Calculated properties

When Hf$_3$Ru$_2$Ni (P4/mmm) is calculated with hybrid DFT (HSE06), the DOS near E$_F$ (about ±0.2 eV) is 0.592 states/eV per atom.
When RbCuSe (P$\bar{6}$m2) is calculated with vdW-DF, the V/N is 29.0 Å^3/atom.
When Cs2Mg2Au2Se3S (Cm) is calculated with DFT (r2SCAN), the D$_{calc}$ is 5.492 g/cm³, the mean NN distance is 2.662 Å, the a is 14.51 Å, the b-axis length is 6.546 Å, the cell length c is 6.221 Å and the angle between the a and c axes of the conventional cell is 90.23 °.
We ran BLYP on TiAuGa$_2$ (P4/mmm) and found that its softest optical mode frequency at q = 0 (negative if unstable) is 52.15 cm⁻¹.
When Sr$_2$MgTeO$_6$ (C2/m) is calculated with DFT (LDA) (remark: doubtful: it includes the strain energy of another functional's geometry), the E$_f$ is -2.71 eV/atom.
When Pt$_2$AuCu (P4/mmm) is calculated with DFT-PBEsol, the V/N is 14.7 Å^3/atom.
When AsSeI (P3m1) is calculated with PET-OMat-S+D3(BJ) (machine-learned potential), the V/N is 28.1 Å^3/atom. When AsSeI (P21/c) is measured, the volume is 30.09 Å³/atom (diffraction).
We ran DFT-PBEsol on TiW$_2$NbC$_2$ (Pm) and found that its bulk modulus K is 266 GPa.
When r-BN (R3m) (at 1.5 GPa) is calculated with DD-r2SCANH, the calculated direct band gap is 7.194 eV. When BN (hexagonal (h-BN), P63/mmc) is measured, the smallest direct gap is 6.45 eV (film, doped, 300 K, photocurrent excitation spectroscopy).
When B-Ta$_2$O$_5$ (-0.5% isotropic strain within the (001) plane) is calculated with r2SCAN+SOC, the calculated band gap is 3.67 eV. In experiments on unstrained Ta2O5 (phase not stated), the band gap is 4.0 eV.
We ran PET-OMAD-S (machine-learned potential) on NbMo2 (Cmmm) and found that its softest optical mode frequency at q = 0 (negative if unstable) is 138.8 cm⁻¹.
We ran hybrid DFT (HSE06) on ZrTiPbS$_2$ (Cmcm) and found that its calculated band gap is 0.00 eV.